Simulation summary

With r2SCANh, we obtain for rhombohedral ScSbNi₂O₆ in #146 (-0.5% biaxial strain in the (11-20) plane) (remark: not the ground state) a largest spin moment on one atom of 1.712 μB. In the lab, unstrained ScSbNi2O6 (R3) shows an ordered moment of 1.72 μB (for Ni, 4 K, neutron powder diffraction).
With vdW-DF3-opt2, we obtain for orthorhombic HfMoGe (hafnium molybdenum germanide) in #62 (+1.5% uniaxial strain along [010]) a volume of 16.9 Å³ per atom.
Calculations on CaPb2WO6 in C2/m with LDA (remark: doubtful: it includes the strain energy of another functional's geometry) yield an energy of mixing from Ca3WO6 and Pb3WO6 in the C2/m structure of -47.23 meV/atom.
With PBEsol+DMFT, we obtain for TiAg in Pmma (+2.4% biaxial strain in the (010) plane) a largest lasting moment of a d shell in the paramagnet of 0.639 μB, a largest instantaneous moment of a d shell of 1.796 μB and a mass enhancement of the quasiparticles of 1.566.
With r2SCAN, we obtain for rhombohedral ordered In₀.₄Ga₀.₆Sb₀.₆As₀.₄ in #160 a formation energy of -0.26 eV per atom.
With GAM, we obtain for wurtzite gallium nitride (remark: without LO-TO splitting) a highest zone-center phonon frequency of 640 cm⁻¹. Experimentally, it has a highest zone-centre phonon of 692 cm⁻¹ (300 K, inelastic x-ray scattering).
Calculations on Cu3Co in R-3m with TM yield a net magnetic moment of 0.41 μB per atom.
With r2SCAN, we obtain for cubic NiRh₃Si₈ (nickel rhodium silicide) in #221 a density of states within about 0.4 eV of the Fermi level of 0.239 states/eV per atom and a highest zone-centre vibration of the computed cell of 405.5 cm⁻¹.
With PBEsol, we obtain for K2TiTeO6 in Fm-3m a refractive index at 193 nm of 1.810, an extinction coefficient at 193 nm of 0.372, a long-wavelength refractive index (mean over directions) of 2.335 and a birefringence (extraordinary less ordinary index) of 0.000.
Calculations on rhombohedral CsPbI₃ (cesium lead iodide) in #167 with PET-MAD-S 1.6 (machine-learned potential) yield a volume of 49.6 Å³ per atom. In the lab, CsPbI3 (Pnma) shows a volume of 47.46 Å³/atom (295 K, diffraction).
With WC, we obtain for Ti3WIr2 in P4/mmm a density of states within about 0.2 eV of the Fermi level of 0.701 states/eV per atom.
Calculations on L12 GaFe₃ in #221 with vdW-DF2 yield a density of states within about 0.2 eV of the Fermi level of 0.561 states/eV per atom, a mean Fermi velocity of 2.619 10⁵ m/s, a spin polarisation near the Fermi level of -34.90 % and a largest spin moment on one atom of 2.371 μB. Measurements on GaFe3 (Fm-3m) find an ordered moment of 2.18 μB (for Fe, 298 K, site D).
With PET-MAD-S 1.6+D3(BJ) (machine-learned potential), we obtain for In3Ga3P4As2 in P3m1 a formation energy of -0.38 eV per atom.
Calculations on trigonal Y₂ZrN₃ (yttrium zirconium nitride) in #164 (at 12 GPa) with MS-B86bl yield a density of states within about 0.2 eV of the Fermi level of 0.175 states/eV per atom.
With MS-PBEl, we obtain for tetragonal Zr₂MoAu intermetallic in #123 (+1.5% shear strain between [100] and [001]) a density of states within about 0.2 eV of the Fermi level of 0.773 states/eV per atom, a mean Fermi velocity of 4.004 10⁵ m/s, an energy relative to the unstrained cell of 0.427 meV/atom and a shear stress of 0.521 GPa.
Calculations on monoclinic Zn₄PbTe₃Se₂ in #12 with PET-MAD-S 1.6 (machine-learned potential) yield a volume of 23.7 Å³ per atom.
With r2SCAN+SOC, we obtain for rhombohedral BaPt₃ intermetallic in #166 (remark: doubtful) a density of states within about 0.2 eV of the Fermi level of 0.485 states/eV per atom and a mean Fermi velocity of 4.786 10⁵ m/s.
Calculations on monoclinic K₃LaY₂Te₆ (potassium lanthanum yttrium telluride) in #12 with PBEsol yield a bulk modulus of 29 GPa.
Calculations on PdGa5 in P-62m with BEEF-vdW (remark: doubtful) yield a density of states within about 0.2 eV of the Fermi level of 0.360 states/eV per atom.
Calculations on triclinic In₃LuO₄F₄ in #1 with r2SCAN yield a mean electronic relative permittivity of 3.393 and a long-wavelength refractive index (mean over directions) of 1.842.
With HSE06, we obtain for Ge4SnSSe4 in R3m (+0.75% uniaxial strain along [1-100]) a calculated smallest direct gap of 0.649 eV, an energy relative to the unstrained cell of 0.248 meV/atom and a uniaxial stress, positive in tension of 0.439 GPa.
With LDA, we obtain for trigonal TaHfMoS₆ (tantalum hafnium molybdenum sulfide) in #156 (on the lattice of TaTiMoS6) a density of states within about 0.2 eV of the Fermi level of 0.365 states/eV per atom.
Calculations on tetragonal Ag₂Cu₅Al intermetallic in #139 with r2SCAN yield a density of 8.740 g/cm³, a mean distance to the nearest neighbour of 2.653 Å, a lattice constant a of 5.349 Å, a lattice constant c of 7.444 Å and a mean distance from the Cu site to its 12 nearest neighbours of 2.660 Å.
Calculations on HfNb3AuIn in P1 with HSE06 yield a formation energy of -0.15 eV per atom.